compound; symmetry; case; theory; remark; result; experimental value
tetragonal TiNiSi2; #123; -; DFT (r2SCAN); -; "density of states within about 0.2 eV of the Fermi level 0.458 states/eV per atom; mean Fermi velocity 4.238 10⁵ m/s"; -
tetragonal Ga2TeSe; #123; -; DFT (r2SCAN); doubtful; "density of states within about 0.2 eV of the Fermi level 0.391 states/eV per atom; mean Fermi velocity 8.362 10⁵ m/s"; -
ReSnS2Se2; P3m1; -; DFT (r2SCAN); -; "density of states within about 0.2 eV of the Fermi level 0.405 states/eV per atom; spin polarisation near the Fermi level -6.76 %; largest spin moment on one atom 2.034 μB"; -
hexagonal TaW4N5; #187; -; MS2; -; density of states within about 0.2 eV of the Fermi level 0.442 states/eV per atom; -
bct Sn; I4/mmm; -; DFT (LDA); -; "density of states within about 0.2 eV of the Fermi level 0.525 states/eV per atom; mean Fermi velocity 15.36 10⁵ m/s; shear modulus (Hill average) 13.14 GPa; Young's modulus (Hill average) 36.66 GPa; elastic constant C11 67.22 GPa; elastic constant C12 53.30 GPa"; "Sn (I41/amd): Young's modulus = 44.3 GPa (298 K); Sn (tetragonal, I41/amd): shear modulus = 20.4 GPa (polycrystal)"
orthorhombic CdTiH3F3; #47; uniaxially strained by +2.4% along [010]; rev-vdW-DF2; -; "density of states within about 0.2 eV of the Fermi level 0.140 states/eV per atom; spin polarisation near the Fermi level 67.94 %; largest spin moment on one atom 0.370 μB"; -
gamma-molybdenum monocarbide; -; -; LDA (VWN); -; "density of states within about 0.2 eV of the Fermi level 0.209 states/eV per atom; mean Fermi velocity 5.720 10⁵ m/s"; -
Zr2Ag; I4/mmm; -; LAK; -; "density of states within about 0.2 eV of the Fermi level 0.519 states/eV per atom; mean Fermi velocity 4.501 10⁵ m/s"; -
ZrRuAs; P-62m; -; revPBE; -; density of states within about 0.2 eV of the Fermi level 0.641 states/eV per atom; -
cubic SrCaRu2O6; #225; -; DFT-PBE; -; "density of states within about 0.2 eV of the Fermi level 0.445 states/eV per atom; spin polarisation near the Fermi level 0.87 %; largest spin moment on one atom 0.952 μB"; -
tetragonal NbRuCoAl; #99; -; DFT (LDA); -; "density of states within about 0.2 eV of the Fermi level 0.714 states/eV per atom; mean Fermi velocity 2.930 10⁵ m/s"; -
orthorhombic PtSi; Pnma; -; DFT-PBE; -; "density of states within about 0.2 eV of the Fermi level 0.234 states/eV per atom; shear modulus (Hill average) 68.68 GPa; Young's modulus (Hill average) 181.9 GPa"; -
hexagonal LaCrGe3; #194; -3% (10-10) biaxial strain; DFT (LDA); -; "density of states within about 0.2 eV of the Fermi level 0.551 states/eV per atom; spin polarisation near the Fermi level 16.97 %; largest spin moment on one atom 0.993 μB"; unstrained LaCrGe3 (hexagonal perovskite, P63/mmc): ordered moment = 1.4 μB (for Cr, 5 K, neutron powder diffraction)
SrCaHg4Bi4; P2/m; -; DFT-PBEsol; doubtful; density of states within about 0.2 eV of the Fermi level 0.359 states/eV per atom; -
Cr3Ge; Pm-3n; +2% biaxial strain in the (001) plane; DFT-PBEsol; -; density of states within about 0.2 eV of the Fermi level 0.816 states/eV per atom; -
rhombohedral CuAl3; #166; -; DFT (r2SCAN); -; density of states within about 0.2 eV of the Fermi level 0.348 states/eV per atom; -
tetragonal BaGe4; #139; -; DFT-PBEsol; -; "density of states within about 0.2 eV of the Fermi level 0.406 states/eV per atom; melting point 864.0 K"; -
hexagonal TaSiC2; #186; +0.75% (0001) biaxial strain; DFT-PBEsol; -; "density of states within about 0.2 eV of the Fermi level 0.349 states/eV per atom; energy relative to the unstrained cell 1.382 meV/atom; mean in-plane stress, positive in tension 3.099 GPa"; -
orthorhombic TaCrH; #38; -; DFT (LDA); -; "density of states within about 0.2 eV of the Fermi level 0.618 states/eV per atom; mean Fermi velocity 3.785 10⁵ m/s"; -
orthorhombic zirconium monosilicide (ZrSi); #65; -; DFT (r2SCAN); -; "density of states within about 0.2 eV of the Fermi level 0.420 states/eV per atom; mean Fermi velocity 4.750 10⁵ m/s"; -
orthorhombic MgCdSn2Se4; #65; uniaxially strained by -1.6% along [001]; PBE+D3(BJ); -; density of states within about 0.2 eV of the Fermi level 0.146 states/eV per atom; -
tetragonal AgIn; #123; P4/mmm symmetry prior to optimization; r²SCAN+rVV10; -; "density of states within about 0.2 eV of the Fermi level 0.319 states/eV per atom; mean Fermi velocity 12.86 10⁵ m/s"; -
trigonal HfReS3Se; #156; -; DFT (LDA); -; density of states within about 0.2 eV of the Fermi level 0.467 states/eV per atom; -
SrFeCO2; P4/mmm; +0.75% uniaxial strain along [001]; DFT-PBE; -; "density of states within about 0.2 eV of the Fermi level 0.344 states/eV per atom; spin polarisation near the Fermi level 1.66 %; largest spin moment on one atom 2.084 μB; energy relative to the unstrained cell 0.617 meV/atom; uniaxial stress, positive in tension 2.310 GPa"; -